[r2SCANh] bismuth disulfide (BiS2) (C2/m, no. 12): theoretical widest band gap in the vicinity of the Fermi level = 1.787 eV, theoretical HOMO-LUMO gap = 1.787 eV [lab value: optical gap 1.1 eV (at an unstated temperature, by UV-Vis-NIR spectroscopy)]
[r²SCAN] Cs2SeCl6 (Fm-3m), neutral Se vacancy, 36-atom cell: theoretical widest band gap in the vicinity of the Fermi level = 0.893 eV, theoretical HOMO-LUMO gap = 0.893 eV
[HSE06] MgCd2Se3 (magnesium cadmium selenide) (C2/m, no. 12), Tl_Cd center (site 1 of 3), 1 out of 12 (remark: doubtful: the k-points may have missed a band edge, or a crossing of bands): theoretical widest band gap in the vicinity of the Fermi level = 0.852 eV
[r2SCANh] Ga3AlSb4 (gallium aluminum antimonide) (Pm, no. 6), In_Al center, 1 out of 4: theoretical widest band gap in the vicinity of the Fermi level = 0.823 eV, theoretical HOMO-LUMO gap = 0.823 eV
[HSE06] Li4CuCl5 (lithium copper chloride) (R3m, no. 160), Br_Cl center (site 5 of 5), Br doping level: 20%: theoretical widest band gap in the vicinity of the Fermi level = 3.614 eV, theoretical HOMO-LUMO gap = 3.614 eV
[r2SCAN+D3(BJ)] MgPt3O8 (R-3m), neutral Pt-on-Mg antisite, 48-atom cell (remark: doubtful: the cells may be in different spin or electronic states, so their differences needn't come from the stated change): theoretical widest band gap in the vicinity of the Fermi level = 1.477 eV
[HSE06+D3(BJ)] Sn2SSe3 (P1), P substituting for Se (site 5 of 6), 1 in 12: theoretical widest band gap in the vicinity of the Fermi level = 0.706 eV, theoretical HOMO-LUMO gap = 0.000 eV
[HSE06] chalcopyrite AgInS2 (I-42d), Ga substituting for Ag, 1 in 8: theoretical widest band gap in the vicinity of the Fermi level = 0.509 eV, theoretical HOMO-LUMO gap = 0.470 eV [lab value: undoped AgInS2 (I-42d): band gap 1.87 eV (300 K)]
[DD-r2SCANH] InGaWO6 (P-421m), Al substituting for Ga, 1 in 4: theoretical widest band gap in the vicinity of the Fermi level = 3.598 eV, theoretical HOMO-LUMO gap = 3.598 eV
[HISS] CaTi2O4-type magnesium aluminium oxide, Ni_Al center, 1 out of 20: theoretical widest band gap in the vicinity of the Fermi level = 3.528 eV, theoretical HOMO-LUMO gap = 3.528 eV, net μ_spin per cell = 1 Bohr magnetons, highest spin moment of any atom = 0.884 Bohr magnetons
[HSE06] BeCd4SSe4 (R3m), neutral H interstitial, 40-atom cell: theoretical widest band gap in the vicinity of the Fermi level = 1.592 eV, theoretical HOMO-LUMO gap = 0.000 eV
[HSE06] tetragonal perovskite potassium metaniobate: theoretical widest band gap in the vicinity of the Fermi level = 2.954 eV, theoretical HOMO-LUMO gap = 2.954 eV
[HSE06+D3(BJ)] ZrTiSnS6 (zirconium titanium tin sulfide) (P3m1, no. 156), Sc_Ti center, 1 out of 4 (remark: doubtful): theoretical widest band gap in the vicinity of the Fermi level = 0.865 eV, net μ_spin per cell = 0.500 Bohr magnetons, highest spin moment of any atom = 0.072 Bohr magnetons
[DD-RSH-CAM+SOC] Cd8SSe7 (P3m1), Zn substituting for Cd (site 7 of 8), 1 in 24: theoretical widest band gap in the vicinity of the Fermi level = 1.859 eV, theoretical HOMO-LUMO gap = 1.859 eV
[HSEsol] MgTeMoO6, 2D sheet: theoretical widest band gap in the vicinity of the Fermi level = 4.328 eV, theoretical HOMO-LUMO gap = 4.328 eV
[PBE0] Cd3InGaO6 (R3m): theoretical widest band gap in the vicinity of the Fermi level = 2.191 eV, theoretical HOMO-LUMO gap = 2.191 eV